Simulation summary

Compound & Space group & System & Functional & Result & experimental value \\
\hline
K$_2$PbSnAs$_2$ & P3m1 & (11$\bar{2}$0) slab, 4.2 Å film & HSE06 & calculated E$_g$^dir 1.592 eV & - \\
Sn$_4$PtS$_8$Se$_2$ & Cm & free-standing 2D crystal, 2 layers & HISS & calculated E$_g$^dir 2.320 eV & - \\
Y2Ge3N4O3 & - & (100) film, about 8 Å thick (on the ordered crystal's own axes), with Sb for the outermost N & HSE03 & calculated E$_g$^dir 0.639 eV & - \\
Li$_4$BaAs$_2$ & R$\bar{3}$m & (11$\bar{2}$0) slab, 11.1 Å film & HSE06 & calculated E$_g$^dir 1.577 eV & - \\
HgAsP & R3m & (11$\bar{2}$0) slab, 5.1 Å film & HISS & calculated E$_g$^dir 1.757 eV & - \\
Na$_2$Li$_2$HfO$_4$ & C2/m & (001) slab, 18.4 Å film & HSE06 & calculated E$_g$^dir 4.210 eV & - \\
Mg$_3$SSe$_2$ & Cc & (010) slab, 18.6 Å film & HSE06 & calculated E$_g$^dir 3.873 eV & - \\
ScTlGeCl6 & - & (11-20) film, about 10 Å thick (on the ordered crystal's own axes), with F for the outermost Cl & HSE06 & calculated E$_g$^dir 4.251 eV & - \\
baddeleyite-type titania & P2$_1$/c & (010) slab, 4.9 Å film & LDA & calculated E$_g$^dir 2.789 eV & bulk TiO2 (anatase, I41/amd): smallest direct gap = 3.5 eV \\
InAl$_4$P$_2$As$_3$ & Cm & - & LDA & calculated E$_g$^dir 1.669 eV & - \\
PbAl2TiO6 & C2/c & (001) surface, 8.3 Å film & HSEsol+SOC & calculated E$_g$^dir 3.542 eV & - \\
caesium selenide & Fdd2 & - & LDA & calculated E$_g$^dir 2.029 eV & - \\
BaCaZnAs$_2$ & Cmc2$_1$ & - & HSE06 & calculated E$_g$^dir 1.238 eV & - \\
Hf$_2$Ti$_2$SnS$_{10}$ & C2/m & free-standing 2D crystal, 2 layers & HSE12s & calculated E$_g$^dir 1.723 eV; reciprocal of the direction-averaged inverse hole effective mass 0.334 m_0 & - \\
BiSF & Pnma & free-standing 2D crystal, 2 layers & HISS+SOC & calculated E$_g$^dir 2.617 eV & - \\
MgHfN$_2$ & R$\bar{3}$m & (10$\bar{1}$0) slab, 5.5 Å film & HSE06 & calculated E$_g$^dir 0.643 eV & - \\
TlGaO$_2$ & Ima2 & (010) slab, 4.0 Å film & HSE06 & calculated E$_g$^dir 3.229 eV & - \\
Ag$_2$ClBr & Fmm2 & (100) slab, 5.6 Å film & N12-SX & calculated E$_g$^dir 3.006 eV & - \\
In$_2$TeSe & P6$_3$mc & - & GW (G₀W₀@r2SCAN) & calculated E$_g$^dir 1.092 eV & - \\
Cs$_2$GeCl$_5$Br & I4mm & (100) slab, 3.7 Å film & HISS & calculated E$_g$^dir 4.193 eV & - \\
NaCN$_4$H$_3$O & Pmma & - & r2SCAN+D3(BJ) & calculated E$_g$^dir 4.984 eV & - \\
InGaSb$_2$ & Pmc2$_1$ & (110) slab, 15.4 Å film & LDA & calculated E$_g$^dir 0.328 eV & bulk Ga0.5In0.5Sb (alloy, F-43m): band gap = 0.34 eV \\
CdZnSe$_2$ & Pmn2$_1$ & (100) slab, 4.1 Å film & HSE06 & calculated E$_g$^dir 3.324 eV & bulk CdZnSe2 (alloy, F-43m): band gap = 2.1 eV (experimental value quoted from Adachi's 2009 compilation) \\
BeZnTe$_2$ & Cm & - & r2SCAN+SOC & calculated E$_g$^dir 2.308 eV & - \\